GeSc₂Se₂Te₂ (No. 44); PET-OMAD-S (machine-learned potential) (remark: without LO-TO splitting); highest zone-center phonon 238 cm⁻¹
V₂C (No. 227); SevenNet-0 (machine-learned potential) (remark: without LO-TO splitting); highest zone-center phonon 607 cm⁻¹
Ag₃AsO₄ (No. 218); GGA-PBEsol (remark: without LO-TO splitting); highest zone-center phonon 731 cm⁻¹
CdSe (No. 194); GGA-PBE (remark: without LO-TO splitting); highest zone-center phonon 149 cm⁻¹
RhPt2Te6 (C2/m); PET-OMAD-S (machine-learned potential) (remark: without LO-TO splitting); highest zone-center phonon 208 cm⁻¹
NiO (No. 225), at p = 10 GPa; MACE-MPA-0 (machine-learned potential) (remark: without LO-TO splitting); highest zone-center phonon 317 cm⁻¹; vs lab value: NiO (Fm-3m): highest zone-centre phonon 399 cm⁻¹ (at room temperature, by infrared reflectivity, on a single crystal)
Bi₂ScAlO₆ (No. 187); MACE-MPA-0 (machine-learned potential) (remark: without LO-TO splitting); highest zone-center phonon 697 cm⁻¹
ScGa2Al3N6 (P3m1); PET-OMat-S (machine-learned potential) (remark: without LO-TO splitting); highest zone-center phonon 798 cm⁻¹
PbSb2O6-type SrSb₂O₆, +3% biaxial strain parallel to (0001); GGA-PBE (remark: without LO-TO splitting); highest zone-center phonon 610 cm⁻¹
anatase TiO₂; GGA-PBEsol (remark: without LO-TO splitting); highest zone-center phonon 621 cm⁻¹; vs lab value: highest zone-centre phonon 639 cm⁻¹ (anatase, powder, Raman)
Pb₃SSeTe (No. 107); PET-OMat-S (machine-learned potential) (remark: without LO-TO splitting); highest zone-center phonon 179 cm⁻¹
ScPbPBr₂ (No. 187), at p = 4.5 GPa; LDA (remark: without LO-TO splitting); highest zone-center phonon 458 cm⁻¹
EuSiN₂ (No. 156); PET-OMat-S (machine-learned potential) (remark: without LO-TO splitting); highest zone-center phonon 979 cm⁻¹
PbAlS₂F (No. 123), [001], [100] shear strain component = +6.75%; PBE+D3 (remark: doubtful; without LO-TO splitting); highest zone-center phonon 406 cm⁻¹
LaSnPd₂ (No. 123); PET-MAD-S 1.6 (machine-learned potential) (remark: without LO-TO splitting); highest zone-center phonon 149 cm⁻¹
Pt₇Ge₂Si₂ (No. 156); SevenNet-l3i5 (machine-learned potential) (remark: without LO-TO splitting); highest zone-center phonon 347 cm⁻¹